HSE06 run on yttrium monoaluminate (YAlO₃) (No. 167) finished: calculated widest band gap in the vicinity of the Fermi level = 6.754 eV, calculated HOMO-LUMO gap = 6.754 eV
r2SCAN+rVV10 run on IrTe₆I₃ (No. 167), ruthenium replacing iridium, on 1 of 4 sublattice sites finished: calculated widest band gap in the vicinity of the Fermi level = 0.896 eV, calculated HOMO-LUMO gap = 0.000 eV
HSE06 run on Hg₂GeSiP₄ (No. 82), carbon replacing phosphorus, on 1 of 20 sublattice sites (remark: doubtful: the k-mesh, or the interpolation on it, may be too coarse) finished: calculated widest band gap in the vicinity of the Fermi level = 1.417 eV
HSE06 run on barium indium chromium fluoride BaInCrF₆ (No. 156), zinc replacing indium, on 1 of 6 sublattice sites finished: calculated widest band gap in the vicinity of the Fermi level = 2.114 eV, calculated HOMO-LUMO gap = 2.114 eV, total spin magnetic moment of the cell = 19 Bohr magnetons, largest atomic spin magnetic moment = 2.574 Bohr magnetons
HSE06 run on copper tin chloride Cu₂SnCl₆, sheet finished: calculated widest band gap in the vicinity of the Fermi level = 2.627 eV, calculated HOMO-LUMO gap = 2.440 eV
rev-vdW-DF2 run on indium aluminum arsenide In₂Al₅As₇ (No. 8), tin replacing aluminum (site 2 of 5), on 1 of 15 sublattice sites finished: calculated widest band gap in the vicinity of the Fermi level = 0.890 eV, calculated HOMO-LUMO gap = 0.000 eV
PBE0 run on potassium sodium lanthanum chloride KNa₂LaCl₆ (No. 146), lead replacing sodium (site 1 of 2), on 1 of 6 sublattice sites finished: calculated widest band gap in the vicinity of the Fermi level = 3.356 eV, calculated HOMO-LUMO gap = 2.499 eV, total spin magnetic moment of the cell = 1 Bohr magnetons, largest atomic spin magnetic moment = 0.316 Bohr magnetons
rSCAN run on antifluorite dilithium oxide, scandium replacing lithium, on 1 of 32 sublattice sites finished: calculated widest band gap in the vicinity of the Fermi level = 4.637 eV, calculated HOMO-LUMO gap = 0.000 eV; vs experiment: undoped Li2O (Fm-3m): band gap = 8.0 eV
HSE06 run on In₇As₄Sb₃ (No. 146) finished: calculated widest band gap in the vicinity of the Fermi level = 0.272 eV, calculated HOMO-LUMO gap = 0.272 eV
HISS+SOC run on GaInPSb (No. 8), aluminum replacing indium (next to 1 P and 3 Sb), on 1 of 9 sublattice sites finished: calculated widest band gap in the vicinity of the Fermi level = 0.831 eV, calculated HOMO-LUMO gap = 0.831 eV
B3PW91 run on 2H-SnS2 (P-3m1) finished: calculated widest band gap in the vicinity of the Fermi level = 2.611 eV, calculated HOMO-LUMO gap = 2.611 eV; vs experiment: band gap = 2.2 eV (n-type)
PBEsol run on caesium hexachloroantimonate (CsSbCl₆) (No. 148), neutral chlorine-site vacancy, 32-atom supercell finished: calculated widest band gap in the vicinity of the Fermi level = 1.882 eV, calculated HOMO-LUMO gap = 0.284 eV
HSEsol run on In₈TeS₃Se₄ (No. 6) finished: calculated widest band gap in the vicinity of the Fermi level = 1.220 eV, calculated HOMO-LUMO gap = 1.220 eV
HSE06 run on In₆P₅As (No. 5) finished: calculated widest band gap in the vicinity of the Fermi level = 1.177 eV, calculated HOMO-LUMO gap = 1.177 eV
B1WC run on magnesium mercury zinc sulfide Mg₂HgZn₅S₈ (No. 156), antimony replacing sulfur (site 3 of 8), on 1 of 24 sublattice sites finished: calculated widest band gap in the vicinity of the Fermi level = 1.330 eV, calculated HOMO-LUMO gap = 0.000 eV
HSE06 run on wolframite nickel tungsten oxide (remark: not the ground state) finished: calculated widest band gap in the vicinity of the Fermi level = 3.432 eV, calculated HOMO-LUMO gap = 3.432 eV, largest atomic spin magnetic moment = 1.747 Bohr magnetons; vs experiment: band gap = 3.0 eV (monoclinic wolframite, powder, 300 K, optical absorption), ordered moment = 2.25 μB (single crystal, for Ni, single-crystal neutron diffraction)